Simulation summary

According to PET-MAD-S 1.6+D3(BJ) (machine-learned potential), YLuCl2Br4 in C2 has a formation energy of -2.4 eV per atom.
According to PET-OMat-S (machine-learned potential), Mg4ZnCd3S8 in P1 has a formation energy of -1.1 eV per atom.
According to MS1, Y2Ni2Te in P-6m2 (remark: doubtful: it includes the strain energy of another functional's geometry) has a formation energy of -0.8 eV per atom.
At the r2SCAN meta-GGA level, ZnNiIrTa in I-4m2, no. 119 shows a formation energy of -0.5 eV per atom.
According to r2SCAN meta-GGA, CsRbNiBi2 in Cmcm has a formation energy of -0.3 eV per atom.
According to GGA-PBEsol, ordered Ba1.5Sr0.5SnO4 in Cm, no. 8 has a formation energy of -2.5 eV per atom.
At the DFT-LDA level, Ba2Rh in P42/mnm (remark: doubtful: it includes the strain energy of another functional's geometry) shows a formation energy of -0.1 eV per atom.
At the BEEF-vdW level, Ir5Sc6 in Immm, no. 71 shows a formation energy of -1.0 eV per atom.
According to HSE06 hybrid DFT, Ni2PtAgCu4 in Pmm2 has a formation energy of 0.1 eV per atom.
At the PET-MAD-S 1.6 (machine-learned potential) level, RhY2Si2 in C2/m, no. 12 shows a formation energy of -1.1 eV per atom.
According to AM05, LaSrNaF6 in P3, no. 143 (remark: doubtful: it includes the strain energy of another functional's geometry) has a formation energy of -3.7 eV per atom.
According to r2SCAN meta-GGA, Si4C3Ge in Pm has a formation energy of 0.1 eV per atom.
Experiment gives HfTiO4 (orthorhombic alpha-PbO2 type, disordered, Pbcn) a formation enthalpy of -2034 kJ/mol, or -3.513 eV/atom (powder, 298 K, oxide-melt solution calorimetry with tabulated oxide enthalpies). At the GGA-PBEsol level, ordered Hf0.5Ti0.5O2 in I4_1md, no. 109 shows a formation energy of -3.3 eV per atom.
According to PET-OMat-S (machine-learned potential), K4Cs2I5Br in Amm2, no. 38 has a formation energy of -1.6 eV per atom.
According to r2SCAN meta-GGA, La4NP2Sb in Cmcm, no. 63 (remark: doubtful: it includes the strain energy of another functional's geometry) has a formation energy of -1.6 eV per atom.
Experimentally, Pb3Ba (R-3m) has a formation enthalpy of -176 kJ/mol. According to HSE06 hybrid DFT, Pb3Ba in R-3m, no. 166 (remark: doubtful: it includes the strain energy of another functional's geometry) has a formation energy of -0.4 eV per atom.
At the r2SCAN meta-GGA level, Cd3PbSSe3 in Pmm2, no. 25 shows a formation energy of -0.7 eV per atom.
At the MACE-MPA-0 (machine-learned potential) level, AgPtO2 in P2/m, no. 10 shows a formation energy of -0.5 eV per atom.
Measurements on Ti2Ni (Fd-3m) find a formation enthalpy of -20 kcal/mol, or -0.289 eV/atom (298 K). According to SevenNet-0 (machine-learned potential), Ti2Ni in Cmcm has a formation energy of -0.3 eV per atom.
At the PET-OMAD-S (machine-learned potential) level, MoTi2HfN4 in P-3m1, no. 164 shows a formation energy of -1.4 eV per atom.
According to WC, La2Cu2Al3Ga3 in C2 (remark: doubtful: it includes the strain energy of another functional's geometry) has a formation energy of -0.6 eV per atom.
According to PET-OMAD-S (machine-learned potential), Pt2Nb3Zr3 in R32, no. 155 has a formation energy of -0.5 eV per atom.
According to GGA-PBEsol, NbP4 in C2/c, no. 15 has a formation energy of -0.4 eV per atom.
At the HSE06 hybrid DFT level, TaBa2N3 in C2/c, no. 15 shows a formation energy of -1.1 eV per atom.